compound  space group  case  expt.  functional  remark  result
Li2Br3  R-3c  -  -  WC  -  formation energy -1.31 eV per atom
CaF2-type cobalt disilicide  -  +0.8% biaxial strain in the (001) plane  -  MACE-MPA-0 (machine-learned potential)  -  lowest optical phonon at the zone centre (negative if imaginary) 306.7 cm⁻¹
ZrTe  P-6m2  +1.5% biaxial strain in the (0001) plane, other dimensions held  -  MACE-MPA-0 (machine-learned potential)  -  lowest optical phonon at the zone centre (negative if imaginary) 162.7 cm⁻¹
SrPbZr2O6  Pmm2  +0.8% biaxial strain in the (010) plane  -  DFT (LDA)  doubtful  hole mass (harmonic mean over directions) 1.843 m_e
rhombohedral Cs2LiInCl6  R-3m  +0.8% biaxial strain in the (0001) plane  -  DFT-r2SCAN  -  strain normal to the (0001) plane -0.437 %
tetragonal Ge5SiN8  I-4  -  -  DFT (LDA)  doubtful  hole mass (harmonic mean over directions) 1.427 m_e
hexagonal titanium carbide  P63mc  -  TiC (Fm-3m): volume 10.13 Å³/atom (diffraction)  DFT-PBE  -  volume 11.9 Å³ per atom
CdZnCl4  -  nanosheet  -  PBE+U  -  electron affinity 3.49 eV
SnSi3CGe3  Cm  -1% uniaxial strain along [100]  -  DFT-PBEsol  -  energy relative to the unstrained cell 0.965 meV/atom; uniaxial stress, positive in tension -1.565 GPa
CoNi2Al3  P4/mmm  +6.75% shear strain between [100] and [001]  -  DFT-PBE  -  calculated band gap 0.00 eV
trigonal TaVC  P-3m1  -  -  RPBE  -  density of states within about 0.2 eV of the Fermi level 0.364 states/eV per atom
Sr2AlTaO6  P4/mmm  +0.5% biaxial strain in the (001) plane  -  DFT-PBE  doubtful  mean electron effective mass 0.43 electron masses